{"compound": "ZrSi₂N₄", "space_group": "P2₁/m, monoclinic", "method": "PBE0@PBE", "calculated minimum direct band gap [eV]": 4.005}
{"compound": "ordered Ge₁.₅Sn₁.₅N₄", "space_group": "Pm, monoclinic", "system": "-2% axial strain in the [001] direction", "method": "DFT (PBE)", "calculated minimum direct band gap [eV]": 0.549}
{"compound": "WIn₂O₆", "space_group": "P4₂/mnm, tetragonal", "system": "-2% biaxial strain parallel to (001)", "method": "DFT (PBE)", "volume per atom [Å³ per atom]": 12.4}
{"compound": "Re₃Al", "space_group": "Fm3̄m, cubic", "method": "DFT (PBEsol)", "GH [GPa]": 103.5, "Hill Young's modulus EH [GPa]": 280.5, "elastic modulus C11 [GPa]": 405.9, "elastic modulus C12 [GPa]": 278.7, "elastic modulus C44 [GPa]": 143.6, "νH": 0.354}
{"compound": "B2Te5", "space_group": "I4/m", "method": "DFT (PBEsol)", "direction-averaged hole mass mh (harmonic mean) [m_0]": 0.294, "GH [GPa]": 25.15, "Hill Young's modulus EH [GPa]": 57.92, "elastic modulus C11 [GPa]": 60.67, "elastic modulus C12 [GPa]": -4.74}
{"compound": "WTiCP", "space_group": "R3m, rhombohedral", "system": "+1.2% biaxial strain parallel to (101̄0)", "method": "DFT (PBEsol)", "relative change in the (101̄0) interplanar spacing [%]": -0.828}
{"compound": "arsenopyrite (iron arsenic sulfide)", "system": "-2.25% biaxial strain parallel to (001)", "method": "DFT (PBEsol)", "remark": "doubtful", "direction-averaged hole mass mh (harmonic mean) [m_0]": 1.477, "E_strain [meV/atom]": 19.45}
{"compound": "ordered Ta₀.₈Nb₀.₂C", "space_group": "R3̄m, rhombohedral", "system": "-2% axial strain in the [0001] direction", "method": "LDA (VWN)", "near-Fermi-level density of states (DOS, window half-width ≈ 0.2 eV) [states/eV per atom]": 0.358}
{"compound": "InTe", "space_group": "R3m", "system": "at 1.5 GPa", "method": "optB86b-vdW", "calculated minimum direct band gap [eV]": 0.261, "experiment": "InTe (I4/mcm) at ambient pressure: band gap = 0.22 eV (polycrystal, optical absorption)"}
{"compound": "akimotoite (magnesium metasilicate)", "space_group": "R3̄, rhombohedral", "system": "under 2.5 GPa pressure", "method": "rSCAN", "electron band mass [m_0]": 0.41}
{"compound": "Hf2N", "space_group": "P42/mnm", "system": "+0.75% biaxial strain in the (001) plane", "method": "DFT (PBEsol)", "remark": "doubtful", "E_strain [meV/atom]": 2.260}
{"compound": "InScSi₂O₇", "space_group": "C2, monoclinic", "system": "+3% axial strain in the [010] direction", "method": "HSEsol", "calculated minimum direct band gap [eV]": 4.985}